Benchmark for ZrCo3B2 (P6/mmm)

Lattice constant c. Calculations give 3.007 Å with DFT-r2SCAN, 3.037 Å with DFT-PBE and 3 Å with DFT-PBEsol. Experiment gives 3.043 Å (diffraction).

Lattice constant a. Calculations give 4.845 Å with DFT-PBE, 4.824 Å with DFT-r2SCAN and 4.791 Å with DFT-PBEsol. Experiment gives 4.863 Å (diffraction).

Volume. Calculations give 10.32 Å³/atom with PET-OMat-S (machine-learned potential), 10.01 Å³/atom with PET-OMAD-S (machine-learned potential), 10.4 Å³/atom with SevenNet-l3i5 (machine-learned potential), 10.14 Å³/atom with DFT-r2SCAN, 10.28 Å³/atom with MACE-MPA-0 (machine-learned potential), 10.03 Å³/atom with DFT-PBEsol, 9.99 Å³/atom with DFT-HSE06, 10.08 Å³/atom with r2SCAN+rVV10, 10.33 Å³/atom with DFT-PBE and 10.08 Å³/atom with OFR2. Measurements give 10.39 Å³/atom (diffraction).